DFT results

- trigonal ordered Hg0.5Mg0.5Se (P3m1, No. 156): GW (G0W0@PBE) calculated band gap 0.69 eV
- rhombohedral Li2TaNbO6 (R3, No. 146): PBE0@PBE calculated band gap 6.13 eV
- tetragonal InCu2AuSn2 (I4mm, No. 107): WC calculated band gap 0.00 eV
- 2H-tungsten diselenide (P63/mmc, No. 194), +3% biaxial strain in the (0001) plane: r2SCAN+rVV10 calculated band gap 0.78 eV [experiment: unstrained WSe2 (2H, P63/mmc): band gap 1.2 eV]